Computed values

At the LDA level, SrCaRu2O6 (space group I-42m) shows a magnetic moment of 0.21 μB/atom.
At the GGA-PBE level, ordered FePd₂Ge₀.₅Si₀.₅ (space group P4/mmm) (remark: not the ground state) shows a density of states N(E) averaged over approximately EF ± 0.2 eV of 0.933 states/eV per atom, a spin polarisation near the Fermi level of -63.36 % and a largest atomic spin magnetic moment of 2.672 Bohr magnetons.
At the r²SCAN level, cubic barium plumbate (space group Pm3̄m) shows a volume per atom of 16.0 Å³/atom. In experiments on BaPbO3 (C2/m), the volume is 15.47 Å³/atom (diffraction).
At the LDA level, ScB5P6 (space group Amm2) (remark: doubtful: it includes the strain energy of another functional's geometry) shows a heat of formation of 0.19 eV per atom.
According to EAM (force field), ordered W₀.₅Mo₀.₅ (space group Cmmm) has an isotropic shear modulus μ (Hill approximation) of 140.0 GPa, a Young's modulus (Voigt–Reuss–Hill average) of 362.2 GPa, an isotropic Poisson ratio (VRH) of 0.293, an isotropic aggregate VP of 5.715 km s⁻¹, an isotropic aggregate VS of 3.091 km s⁻¹ and a Debye temperature from elastic constants of 408.9 K.
At the GW (G₀W₀@PBE) level, YAl₅N₆ (space group P3̄m1) shows a calculated band gap of 1.17 eV.
According to HSE, an isolated sheet of ordered Hf₀.₇₅Ti₀.₂₅Se₂ (uniaxially strained in-plane by +0.5%, normal to a shortest lattice vector) has a valence band maximum below the vacuum level of 5.96 eV.
At the rev-vdW-DF2 level, PbSnCS (space group P3m1) shows a heat of formation of 0.44 eV per atom.
At the GGA-PBEsol level, InGaAlP₃ (space group P3m1) ((112̄0)-plane biaxial strain: +1.5%) shows a volume per atom of 22.4 Å³/atom.
At the GGA-PBEsol level, B2 YMg (space group Pm3̄m) shows a volume per atom of 26.5 Å³/atom. Measurements on it find a volume of 27.37 Å³/atom (diffraction).
According to GGA-PBEsol, SnTeO₄ (space group Cmmm) has a volume per atom of 13.4 Å³/atom.
According to GGA-PBE, rock-salt thulium monoantimonide has a magnetic moment of 0.76 μB/atom.
At the AM05 level, ordered Ta₀.₂₅Nb₀.₇₅As₀.₂₅P₀.₇₅ (space group Pmm2) (uniaxial [100] strain of +1.5%, laterally clamped) (remark: doubtful) shows a density of states N(E) averaged over approximately EF ± 0.2 eV of 0.117 states/eV per atom.
According to GGA-PBEsol, ordered Sn₀.₅Ge₀.₅Te (space group P4/mmm) has a length of lattice vector a of 4.318 Å, a c-axis lattice parameter of 6.111 Å, a crystallographic density Dx of 6.508 g/cm3 and a mean distance to the closest neighbouring atom of 3.053 Å.
According to r²SCAN, FeB-type YPt has a volume per atom of 22.1 Å³/atom.
At the PBE+D3(BJ) level, SnO2 (space group R32) shows a volume per atom of 26.2 Å³/atom. In experiments on SnO2 (P42/mnm), the volume is 11.92 Å³/atom (diffraction).
According to GGA-PBEsol, cubic germanium monotelluride (space group Fm3̄m) has a B0 of 57 GPa. Experimentally, GeTe (R3m) has a bulk modulus of 49.9 GPa.
According to GGA-PBEsol, BaCdAsF (space group P4/nmm) (+1% uniaxial strain along [001]) has a direction-averaged hole mass mh (harmonic mean) of 0.348 m_0, a ΔE vs. the undeformed cell of 0.232 meV per atom and a stress along the uniaxial loading direction (positive for tension) of 0.435 GPa.
According to PET-OMAD-S (machine-learned potential), ZrNb₇N₈ (space group C2/m) ((010)-plane biaxial strain: +2%) has a volume per atom of 10.9 Å³/atom.
At the r²SCAN level, NbTi2VO8 (space group Cm) shows a magnetic moment of 0.17 μB/atom.
At the GGA-PBEsol level, ordered Si₁.₅Ge₀.₅C (space group P3m1) (under 10 GPa) shows a density of states N(E) averaged over approximately EF ± 0.4 eV of 0.164 states/eV per atom.
According to PET-OMat-S (machine-learned potential), Sn₂GePb₅ (space group P3m1) has a volume per atom of 39.2 Å³/atom.
At the GGA-PBE level, an isolated sheet of NiIBr (under an in-plane biaxial strain of +4%) shows a largest atomic spin magnetic moment of 1.350 Bohr magnetons, a ΔE vs. the undeformed cell of 22.13 meV per atom and a mean in-plane 2D stress (positive = tensile) of 1.893 N/m.
According to PET-MAD-S 1.6 (machine-learned potential), Sr₂TiSnO₆ (space group P4/mmm) (under 8 GPa) has a volume per atom of 12.2 Å³/atom.